First-principles data

Compound  Space group  Case  Method  Remark  Result  measured
VMoO5  -  freestanding sheet, +2% in-plane uniaxial strain perpendicular to the shortest lattice vector, other dimensions fixed  r²SCAN  -  EA 5.59 eV  -
ordered CdS0.5Se0.5  P3m1  -  LDA  -  theoretical bandgap 0.54 eV  -
alpha-Si3N4  -  -  GFN1-xTB (tight binding)  -  V/N 11.4 Å³ per atom  volume 10.49 Å³/atom (diffraction)
Cd3Mg4S4Se3  R3m  -  SevenNet-l3i5+D3(BJ) (machine-learned potential)  -  V/N 25.0 Å³ per atom  -
L12 Ni3Pd  Pm-3m  -  LDA  -  total magnetic moment per atom 0.55 μB/atom  Ni0.75Pd0.25 (alloy, Fm-3m): saturation moment per atom 0.59 μB
GeRuSi  F-43m  -  SevenNet-l3i5 (machine-learned potential)  -  ΔH_f -0.22 eV/atom  -
L10 PtZn  P4/mmm  -  PBE  -  V/N 14.6 Å³ per atom  volume 14.40 Å³/atom (diffraction)
ordered SrHf0.5Ti0.5O3  Amm2  ε_biax = +1.5% in the (001) plane  PBE  doubtful  hole eff. mass (directional harmonic avg.) 1.373 m_0  -
WS2  P6_3/mmc  (0001) plane strained biaxially by +3%, remaining dimensions unchanged  PBE+D3(BJ)  -  lowest optical phonon frequency at Γ (imaginary shown as negative) 25.26 1/cm; average high-frequency dielectric constant 11.88  unstrained WS2 (3R, R3m): electronic permittivity 6.8 (along c, 77 K, derived from reflectance at 0.83 um, liquid-nitrogen temperature)
cubic Ca3NAs  -  -  PBE+D3  -  lowest optical phonon frequency at Γ (imaginary shown as negative) 91.02 1/cm  -
ordered PbZr0.5Ti0.5O3  Pmm2  -  SevenNet-0 (machine-learned potential)  -  V/N 14.1 Å³ per atom  -
HfTi5Si6  Pmmm  pressurized to 20 GPa  r²SCAN  -  V/N 13.2 Å³ per atom  -
CuSn2SbBr8  P4mm  -  rev-vdW-DF2  -  V/N 32.0 Å³ per atom  -
RbCuCoF5  Imma  -  PBE+U  -  a-axis lattice constant 6.330 angstrom; lattice constant b 7.498 angstrom; c lattice constant 10.51 angstrom  -
Ru4GePb  P-6  -  PET-OMat-S (machine-learned potential)  -  ΔH_f 0.46 eV/atom  -
Zr3C  R-3c  with the lattice vectors of Zr3O  PBEsol  -  mean nearest-neighbor separation 2.252 angstrom; average distance from the C site to its 6 nearest neighbors 2.252 angstrom  -
ordered NiSi0.25Ge0.75  Pm  -  PBEsol  -  a-axis lattice constant 5.282 angstrom; lattice constant b 3.395 angstrom; c lattice constant 5.703 angstrom; crystal density 7.805 g/cc; mean nearest-neighbor separation 2.308 angstrom; β (conventional cell) 90.05 deg  -
TiSiO4  F-43m  -  PBE  -  lowest optical phonon frequency at Γ (imaginary shown as negative) 23.02 1/cm  -
ordered ZnS0.5Se0.5  Cm  ε_biax = -1% in the (100) plane  PBEsol  -  hole eff. mass (directional harmonic avg.) 0.287 m_0; E_strained − E_unstrained 1.900 meV atom⁻¹; mean in-plane normal stress in the tension-positive convention -1.485 GPa  -
Ru  Im-3m  -  RPBE  -  density of states N(E) averaged over approximately E_F ± 0.2 eV 2.078 states/eV per atom; average Fermi velocity 3.541 10⁵ m/s  -
Zr2N2O  I4/mmm  -  PBEsol  doubtful  crystal density 4.283 g/cc  -
FeGa2Te4  P-42m  -  MACE-MPA-0 (machine-learned potential)  -  V/N 31.2 Å³ per atom  -
wurtzite SiC  -  pressurized to 10 GPa  PBEsol  -  relative enthalpy ΔH (vs. zincblende) 2.20 meV atom⁻¹  -
ordered Hf0.5Zr0.5Mo2N3  P3m1  -  PBE  -  a-axis lattice constant 2.929 angstrom; c lattice constant 17.34 angstrom; crystal density 9.508 g/cc; mean nearest-neighbor separation 2.205 angstrom; minimum distance from Mo to its nearest neighbors 2.176 angstrom; first-shell Mo bond distance (max.) 2.213 angstrom  -